Calculated properties

Q: What does r²SCAN give for a (041) slab of LaCoNi4 [No. 65]?
A: The E_vac − EF is 3.6 eV.

Task: estimate the r²SCAN result for CoNi2Zn [No. 139].
Answer: ρ 8.95 g/cc, formation energy ΔEcp relative to the most competing phases 79 meV/atom, crystal binding energy relative to isolated atoms 3.93 eV per atom and DOS(EF) 0.98 per eV per atom

Q: What does r2SCAN+rVV10 give for K2HgSnTe4 [No. 121]?
A: The shear modulus is 13 GPa and the Young's modulus of elasticity is 32 GPa.

Task: estimate the r2SCAN+rVV10 result for ZnIn2SnO6 [No. 73].
Answer: calculated smallest direct band-gap energy Eg,dir 1.39 eV

Q: What does r2SCAN+rVV10 give for CuInO(AsO4) [No. 58]?
A: The calculated electronic band gap is 1.5 eV.

Task: estimate the r2SCAN+U result for MgCd2FeSn2O8 [No. 5].
Answer: bulk modulus B0 146 GPa

Task: estimate the r²SCAN result for Gd2TaO5 [No. 84].
Answer: enthalpy of formation -3.4 eV per atom

Task: estimate the r2SCAN+U result for SrAcFe3O7 [No. 4].
Answer: enthalpy of formation -2.4 eV per atom

Task: estimate the PBEsol+DMFT at 600 K with a fixed double counting, paramagnetic result for cubic FeGe (double counting: fixed, bands: pbesol, kelvin: 600).
Answer: DMFT spectral gap in the paramagnetic state 0.0 eV, largest dynamically screened local magnetic moment along a single axis in the paramagnetic phase (DMFT) 0.65 μ_B and maximum instantaneous local moment along a single axis (DMFT) 1.79 μ_B
Measurements on FeGe (P213) find a band gap of 0 eV (a metal, no gap).

Task: estimate the r2SCAN+rVV10 result for Cu3In3Ga2P2S6 [No. 121].
Answer: magnetic moment per atom 0.0 Bohr magnetons per atom

Task: estimate the r²SCAN result for HfTa2O7 [No. 15].
Answer: magnetic moment per atom 0.0 Bohr magnetons per atom

Task: estimate the PBEsol result for Ta2NbCoP2S2 [No. 160].
Answer: ρ 8.70 g/cc, formation energy ΔEcp relative to the most competing phases 179 meV/atom and DOS(EF) 0.31 per eV per atom

Task: estimate the PBEsol result for Sr4CoPd3As4 [No. 194].
Answer: ρ 6.32 g/cc, formation energy ΔEcp relative to the most competing phases 35 meV/atom and DOS(EF) 0.43 per eV per atom

Q: What does r²SCAN give for CaNF [P-3m1]?
A: The enthalpy of formation is -2.3 eV per atom.

Task: estimate the r²SCAN result for ZrNbGe [No. 139].
Answer: shear modulus 68 GPa and Young's modulus of elasticity 177 GPa

Task: estimate the r²SCAN result for Ba2TiSiP4 [F222].
Answer: enthalpy of formation -0.9 eV per atom

Task: estimate the r²SCAN result for HfW2O6 [P21/c].
Answer: calculated electronic band gap 1.0 eV

Q: What does r²SCAN give for AuGeNbO5 [P-3]?
A: The magnetic moment per atom is 0.0 Bohr magnetons per atom.

Task: estimate the r²SCAN result for CaCrN2 [No. 43].
Answer: enthalpy of formation -0.9 eV per atom

Q: What does r²SCAN give for a (103) slab of Ni13Pt2 [No. 2]?
A: The E_vac − EF is 4.9 eV.

Task: estimate the HSE06 result for In5Al7O18 [No. 17].
Answer: average volume per atom 10 A^3/atom

Q: What does r²SCAN give for CaPt2Si [No. 63]?
A: The enthalpy of formation is -1.0 eV per atom.

Q: What does r2SCAN+D4 give for 1T-VSe2 [No. 164] (remark: the magnetic order is undecided)?
A: The magnetic moment per atom is 0.4 Bohr magnetons per atom.

Q: What does r2SCAN+U give for a (10-11) slab of Sr6BiFe(BO3)6 [No. 148] (remark: may be polar)?
A: The surface energy σ is 1.0 J/m^2.

Q: What does r2SCAN+U give for LaCoO3 [No. 62]?
A: The magnetization is 0.40 T.
Measurements on LaCoO3 (perovskite, pseudocubic) find a saturation moment per atom of 0.7 μB (10 K, per Co, at 25 kOe in plane; epitaxial film, tensile-strained on SrTiO3/Si(100), SQUID magnetometry).

Q: What does r2SCAN+U+rVV10 give for Sn3VO5 [No. 14]?
A: The ρ is 5.76 g/cc and the formation energy ΔEcp relative to the most competing phases is 37 meV/atom.

Task: estimate the r2SCAN+rVV10 result for Ga2SiS5 [No. 122].
Answer: average volume per atom 21 A^3/atom

Task: estimate the r²SCAN result for Ti4V4N7 [No. 139].
Answer: average volume per atom 10 A^3/atom

Task: estimate the r²SCAN result for HfMoCo4Al2 [No. 123].
Answer: magnetic moment per atom 0.5 Bohr magnetons per atom

Task: estimate the r²SCAN result for Mo2SiO6 [No. 12].
Answer: ρ 6.14 g/cc, formation energy ΔEcp relative to the most competing phases 164 meV/atom, crystal binding energy relative to isolated atoms 5.91 eV per atom and DOS(EF) 0.26 per eV per atom

Task: estimate the r2SCAN+U result for CuFeSc2O5 [No. 194].
Answer: μ₀M (noncollinearity allowed) 0.00 T and net magnetization per magnetic atom after relaxation of the spin directions 0.00 μ_B

Q: What does HSE06 give for TaNbO5 [No. 26]?
A: The calculated smallest direct band-gap energy Eg,dir is 3.39 eV.